Calculated properties

Formula, Symmetry, System, expt., Theory, Remark, Highest phonon wavenumber at q = 0 (without LO–TO splitting) [cm^-1]
ZrTa3Si2C6, P3m1, -, -, PET-OMAD-S (machine-learned potential), without LO-TO splitting, 789
Mn₆C₂O, "P4₂/mnm, no. 136", -, -, PBEsol, without LO-TO splitting, 711
CH₇F₅N₆O₂S, "P1̄, no. 2", pressurized to 3 GPa, -, r2SCAN+D3(BJ), without LO-TO splitting, 3705
RbMnS2, I-4m2, -, -, PET-OMat-S (machine-learned potential), not the ground state; without LO-TO splitting, 292
Li₃NbO₄, "I4̄2m, no. 121", -, -, PBEsol, without LO-TO splitting, 807
ScTi2N3, P-3m1, -, -, PET-OMAD-S (machine-learned potential), without LO-TO splitting, 604
Cs₂WO₃, "P6̄2c, no. 190", -, -, r²SCAN, without LO-TO splitting, 928
LiSb3O8, P21/c, -, -, r²SCAN, without LO-TO splitting, 822
Sb2O2Se, Immm, -, -, MACE-MPA-0 (machine-learned potential), without LO-TO splitting, 266
Sc₆UO₁₂, "R3̄, no. 148", -, -, PBEsol+U, without LO-TO splitting, 755
Ru₅Ni₄, "I4/mmm, no. 139", -, -, SevenNet-l3i5 (machine-learned potential), without LO-TO splitting, 273
RbIF6, R-3m, -, -, PBEsol, without LO-TO splitting, 561
TaRuCoAl, "Pmmm, no. 47", -, -, SOGGA, without LO-TO splitting, 381
Na3PuO4, Fmmm, +1.2% biaxial strain in the (001) plane, -, PBEsol, without LO-TO splitting, 595
TiNb₂Pt₄Al, "R3̄m, no. 166", -, -, HSE06, without LO-TO splitting, 458
La3Ru2Ga3, C2/m, -, -, PET-OMat-S (machine-learned potential), without LO-TO splitting, 246
ordered MgZr₀.₅Ti₀.₅O₃, "P4/mmm, no. 123", -, -, SevenNet-0 (machine-learned potential), without LO-TO splitting, 849
Mg2SnS4, P-3m1, -, Mg2SnS4 (Pnma): highest zone-centre phonon = 400 cm⁻¹ (Raman), MACE-MPA-0 (machine-learned potential), without LO-TO splitting, 370
Ag₆Au₂In, "Immm, no. 71", -, -, PBEsol, without LO-TO splitting, 152
Ta₃NiGe₂Si₂, "Pmm2, no. 25", -, -, MACE-MPA-0 (machine-learned potential), doubtful: it relaxed to a cell whose proportions differ from the given one's by over 8%; without LO-TO splitting, 288
La₃Pd₄Pb₄, "Immm, no. 71", -, -, PET-OMAD-S (machine-learned potential), doubtful: it relaxed to a cell whose proportions differ from the given one's by over 8%; without LO-TO splitting, 164
NaLaSn₂O₆, "P4/mmm, no. 123", -, -, SevenNet-l3i5+D3(BJ) (machine-learned potential), without LO-TO splitting, 756
ordered FrPtBr₁.₅Cl₁.₅, "R3̄m, no. 166", -, -, PET-MAD-S 1.6 (machine-learned potential), without LO-TO splitting, 236
TiPdGe, "P6̄m2, no. 187", -, -, PBEsol, without LO-TO splitting, 257